Calculated properties

| Compound | Space group | System | Theory | Remark | Result | measured |
|---|---|---|---|---|---|---|
| WMoRh3Al7 | P312 | - | DFT-PBEsol | doubtful: it includes the strain energy of another functional's geometry | formation enthalpy -0.31 eV per atom | - |
| WC-type hafnium mononitride | - | - | DFT (LDA) | - | electronic DOS in a window of about ±0.2 eV centered on the Fermi energy 0.782 states/eV per atom; average electron speed at the Fermi level 3.379 10⁵ m/s | - |
| K1 La1 O6 Ti2 | Amm2 | uniaxial strain ∥ [001]: +2% | MACE-MPA-0+D3(BJ) (machine-learned potential) | doubtful | energy relative to the unstrained structure 3.243 meV atom⁻¹; axial stress under uniaxial loading (tensile positive) 3.896 GPa | - |
| kesterite copper zinc tin sulfide | - | +1% (001) biaxial strain | DFT-PBEsol | - | cell volume per atom 19.6 Å^3/atom | unstrained Cu2ZnSnS4 (I-4): volume 20.02 Å³/atom (293 K, diffraction) |
| Mo1 Nb1 Se2 Te2 | - | 2D form | PBEsol+SOC | doubtful: it includes the strain energy of another functional's geometry | formation enthalpy -0.50 eV per atom | - |
| Al2 Nb1 | I4/mmm | under 9 GPa pressure | WC | - | electronic DOS in a window of about ±0.2 eV centered on the Fermi energy 0.667 states/eV per atom; average electron speed at the Fermi level 4.734 10⁵ m/s | - |
| Sc4IrPtGa2 | R-3m | -0.8% biaxial strain in the (0001) plane | DFT-PBEsol | - | cell volume per atom 17.3 Å^3/atom | - |
| GeSiS2Se2 | C2 | - | DFT (LDA) | - | B0 26 GPa | - |
| Al1 As3 In5 N3 | Cm | uniaxial strain ∥ [010]: +0.75% | DFT-PBE | - | electronic DOS in a window of about ±0.4 eV centered on the Fermi energy 0.064 states/eV per atom; energy relative to the unstrained structure 0.263 meV atom⁻¹; axial stress under uniaxial loading (tensile positive) 0.652 GPa | - |
| Zr6TiN7 | R-3m | - | PET-OMat-S (machine-learned potential) | - | B0 239 GPa | - |
| C2 Hf3 N2 Zr1 | P4mm | - | DFT-PBE | - | cell volume per atom 12.2 Å^3/atom | - |
| Heusler MnCo2Si | Fm-3m | - | DFT-PBEsol | - | unit cell dimension a 5.560 Å; volumetric mass density 7.765 g/cm3; average distance from each atom to its closest neighbor 2.407 Å | a = 5.654 Å (bulk) |